First-principles data

When Mn2SbBr (space group R3m) is calculated with GGA-PBEsol (remark: doubtful: it includes the strain energy of another functional's geometry), the E_form is 0.09 eV per atom.

When rhombohedral GaAlPSb (space group No. 160) is calculated with DFT-LDA, the E_form is -0.24 eV per atom.

We ran PET-OMat-S (machine-learned potential) on orthorhombic strontium hydride and found that its E_form is -0.56 eV per atom. As measured, it has a formation enthalpy of -177 kJ/mol (α, PbCl2 type, 298 K).

We ran TPSS on tetragonal CoCuAl4 (space group No. 123) (remark: doubtful: it includes the strain energy of another functional's geometry) and found that its E_form is -0.17 eV per atom.

When Ga3AlN4 (space group R-3m) is calculated with r²SCAN, the E_form is -0.48 eV per atom.

We ran PET-OMat-S (machine-learned potential) on TaGaSi (space group P3212) and found that its E_form is -0.26 eV per atom.

When rhombohedral ScAlAs2 (space group No. 166) is calculated with GGA-PBE, the E_form is -0.71 eV per atom.

When trigonal AlB3N2Sb2 (space group No. 156) is calculated with DFT-LDA, the E_form is 0.20 eV per atom.

When orthorhombic ZrGe2SiO8 (space group No. 71) is calculated with GGA-PBE, the E_form is -2.18 eV per atom.

We ran GGA-PBEsol on orthorhombic hafnium oxide (space group No. 29) (remark: doubtful: it includes the strain energy of another functional's geometry) and found that its E_form is -3.60 eV per atom. Experiment gives HfO2 (phase not stated) a formation enthalpy of -1113.7 kJ/mol.

When orthorhombic hafnium germanate (space group No. 65) is calculated with GGA-PBEsol, the E_form is -2.65 eV per atom.

We ran SevenNet-0 (machine-learned potential) on orthorhombic calcium fluoride and found that its E_form is -3.86 eV per atom. As measured, CaF2 (Fm-3m) has a formation enthalpy of -1228 kJ/mol, or -4.2425 eV/atom (298 K).

When Mg3Zn5O8 (space group Pm) is calculated with WC (remark: doubtful: it includes the strain energy of another functional's geometry), the E_form is -1.90 eV per atom.

We ran GGA-PBEsol on orthorhombic NbWC2 (space group No. 25) (remark: doubtful: it includes the strain energy of another functional's geometry) and found that its E_form is -0.20 eV per atom.

We ran GGA-PBEsol on monoclinic SiGe3 (space group No. 12) and found that its E_form is 0.01 eV per atom.

We ran DFT-LDA on hexagonal Ca3Au3SbPAs (space group No. 174) (remark: doubtful: it includes the strain energy of another functional's geometry) and found that its E_form is -0.85 eV per atom.

When orthorhombic VSnS4 (space group No. 65) is calculated with AM05, the E_form is -0.42 eV per atom.

We ran PET-MAD-S 1.6 (machine-learned potential) on monoclinic YLuF6 (space group No. 10) and found that its E_form is -4.40 eV per atom.

When rhombohedral RhCo (space group No. 166) is calculated with GGA-PBE, the E_form is 0.07 eV per atom.

We ran PET-OMAD-S (machine-learned potential) on GeSc2Se2Te2 (space group P1) and found that its E_form is -0.97 eV per atom.

We ran DFT-LDA on tetragonal Ag6ZnAl (space group No. 123) (remark: doubtful: it includes the strain energy of another functional's geometry) and found that its E_form is -0.03 eV per atom.

We ran r2SCAN+D3(BJ) on rhombohedral InB2N3 (space group No. 155) and found that its E_form is -0.26 eV per atom.

We ran SevenNet-0 (machine-learned potential) on seifertite (silica) (space group No. 60) and found that its E_form is -2.58 eV per atom. In experiments on SiO2 (P3221), the formation enthalpy is -910.6 kJ/mol (298.15 K, CODATA key value).

We ran GGA-PBEsol on tetragonal RuCoAl2 (space group No. 123) and found that its E_form is -0.62 eV per atom.

When rhombohedral ZrVC2 (space group No. 166) is calculated with PET-OMat-S (machine-learned potential), the E_form is -0.60 eV per atom.

When HfTaC2 (space group P2/m) (P2/m order) is calculated with GGA-PBE, the E_form is -0.87 eV per atom.

When orthorhombic SrCa3Zn2As4 (space group No. 38) is calculated with PBE+D3(BJ), the E_form is -0.77 eV per atom.

We ran PET-OMat-S (machine-learned potential) on tetragonal Li2Co3Ni3C2 (space group No. 115) and found that its E_form is -0.03 eV per atom.

We ran PET-MAD-S 1.6 (machine-learned potential) on trigonal Ti2Pt3Se10 (space group No. 164) (remark: doubtful: it includes the strain energy of another functional's geometry) and found that its E_form is -0.76 eV per atom.

When In5PAs4 (space group R3m) is calculated with r²SCAN, the E_form is -0.38 eV per atom.

We ran SevenNet-l3i5 (machine-learned potential) on tetragonal CaPbRu2O6 (space group No. 121) and found that its E_form is -1.33 eV per atom.

We ran GGA-PBEsol on tetragonal Mg2HgZnO4 (space group No. 123) and found that its E_form is -1.63 eV per atom.